Computed values

tetragonal BaGa2Sb (P4mm); PET-OMat-S (machine-learned potential) (remark: without LO-TO splitting); highest zone-center phonon frequency: 161 cm⁻¹
rhombohedral Sb3Ga2N4As (R3m), on the lattice of In3Ga2N4As; GGA-PBEsol (remark: without LO-TO splitting); highest zone-center phonon frequency: 579 cm⁻¹
tetragonal La2GeMoO8 (I-4), +2.4% biaxial strain in the (001) plane, other dimensions held; r²SCAN (remark: without LO-TO splitting); highest zone-center phonon frequency: 883 cm⁻¹
rhombohedral Mg2AlGa3O8 (R-3m), +4.5% shear strain between [11-20] and [1-100]; r²SCAN (remark: without LO-TO splitting); highest zone-center phonon frequency: 719 cm⁻¹
monoclinic CdHgZn2Se4 (Cm), -2% uniaxial strain along [100]; HSE (remark: without LO-TO splitting); highest zone-center phonon frequency: 205 cm⁻¹
trigonal Mn3HgS2Te2 (P3m1); r²SCAN (remark: not the ground state; without LO-TO splitting); highest zone-center phonon frequency: 300 cm⁻¹
TaRu5 (Cmmm); HSE12s (remark: without LO-TO splitting); highest zone-center phonon frequency: 256 cm⁻¹
hexagonal BaPt3Ge2 (P6/mmm); PET-OMat-S (machine-learned potential) (remark: doubtful: it relaxed to a cell whose proportions differ from the given one's by over 8%; without LO-TO splitting); highest zone-center phonon frequency: 179 cm⁻¹
trigonal La2Zn3 (P-3m1); vdW-DF-cx (remark: without LO-TO splitting); highest zone-center phonon frequency: 244 cm⁻¹
cubic YCo4Ga (F-43m), -1% uniaxial strain along [001]; HSE (remark: without LO-TO splitting); highest zone-center phonon frequency: 307 cm⁻¹
AgHg2GaTe4 (I-42m), -1.2% biaxial strain in the (001) plane; BEEF-vdW (remark: without LO-TO splitting); highest zone-center phonon frequency: 171 cm⁻¹
tetragonal TaW2N3 (P4/mmm); r²SCAN (remark: without LO-TO splitting); highest zone-center phonon frequency: 642 cm⁻¹
BaSrBiF (P4/nmm); GGA-PBEsol (remark: without LO-TO splitting); highest zone-center phonon frequency: 199 cm⁻¹
ilmenite-type zinc metastannate; GGA-PBEsol (remark: without LO-TO splitting); highest zone-center phonon frequency: 607 cm⁻¹
monoclinic Hg3BiClI2 (Pm); PBEsol+SOC (remark: without LO-TO splitting); highest zone-center phonon frequency: 198 cm⁻¹
cubic TiTaWAl (F-43m); PET-MAD-S 1.6 (machine-learned potential) (remark: without LO-TO splitting); highest zone-center phonon frequency: 305 cm⁻¹
tetragonal BaNi2Si2O7 (I4/mmm); HSE (remark: not the ground state; without LO-TO splitting); highest zone-center phonon frequency: 831 cm⁻¹
BaAu2BP (I4mm); GGA-PBEsol (remark: without LO-TO splitting); highest zone-center phonon frequency: 783 cm⁻¹
trigonal SrSnSeO6 (P312), on the lattice of CaSnSeO6; r²SCAN+D3(BJ) (remark: without LO-TO splitting); highest zone-center phonon frequency: 735 cm⁻¹
orthorhombic AuBiOS (Cmme); GGA-PBEsol (remark: without LO-TO splitting); highest zone-center phonon frequency: 418 cm⁻¹
tetragonal Ni2ScGe2 (I4/mmm); GGA-PBEsol (remark: without LO-TO splitting); highest zone-center phonon frequency: 286 cm⁻¹
cubic Mn3GaN (manganese gallium nitride) (Pm-3m); GGA-PBEsol (remark: doubtful: the cells may be in different spin or electronic states, so their differences needn't come from the stated change; without LO-TO splitting); highest zone-center phonon frequency: 600 cm⁻¹
tetragonal SnGe2SiTe8 (P-4); MACE-MPA-0 (machine-learned potential) (remark: without LO-TO splitting); highest zone-center phonon frequency: 322 cm⁻¹
trigonal InAl2N3 (P-3m1), +1% uniaxial strain along [1-100]; r²SCAN (remark: without LO-TO splitting); highest zone-center phonon frequency: 725 cm⁻¹
hexagonal Co3Si (P6_3/mmc), -2.4% uniaxial strain along [0001]; PET-MAD-S 1.6 (machine-learned potential) (remark: without LO-TO splitting); highest zone-center phonon frequency: 420 cm⁻¹
tetragonal FeCo2AlC (P4/mmm), +1% biaxial strain in the (100) plane; GGA-PBEsol (remark: without LO-TO splitting); highest zone-center phonon frequency: 719 cm⁻¹
orthorhombic Sc2S3 (scandium(III) sulfide) (Immm), on the lattice of Sc2Se3; LDA (remark: without LO-TO splitting); highest zone-center phonon frequency: 306 cm⁻¹
trigonal TeAsI (P3m1); rVV10 (remark: without LO-TO splitting); highest zone-center phonon frequency: 200 cm⁻¹
Mg4SnSe2Te3 (R3m), +2% biaxial strain in the (0001) plane; BEEF-vdW (remark: without LO-TO splitting); highest zone-center phonon frequency: 268 cm⁻¹
rhombohedral PbSnSSe (R3m), +0.8% biaxial strain in the (0001) plane; PET-OMat-S (machine-learned potential) (remark: without LO-TO splitting); highest zone-center phonon frequency: 213 cm⁻¹
rhombohedral SrMg2TeO6 (R-3), at 10 GPa; r²SCAN+D4 (remark: without LO-TO splitting); highest zone-center phonon frequency: 815 cm⁻¹
CuS (P63mc); PET-OMat-S (machine-learned potential) (remark: without LO-TO splitting); highest zone-center phonon frequency: 315 cm⁻¹ [observed: CuS (hexagonal covellite, P63/mmc): highest zone-centre phonon = 471 cm⁻¹ (film, Raman spectroscopy)]